Ta2WO8 in Cm, +2.25% biaxial strain in the (001) plane, other dimensions held
functional: HSE06
remark: doubtful: the cell isn't fully relaxed
computed band gap: 2.79 eV

α-MoTe2
functional: HSEsol
computed band gap: 1.16 eV
experiment: band gap 1.0 eV (2H)

Al6PAs5 in P3m1, no. 156
functional: TASK
computed band gap: 2.76 eV

Cs2Ag2TiS4 in C222
functional: HSE06
computed band gap: 2.51 eV
experiment: Cs2Ag2TiS4 (P42/mcm): band gap 2.44 eV (optical absorption)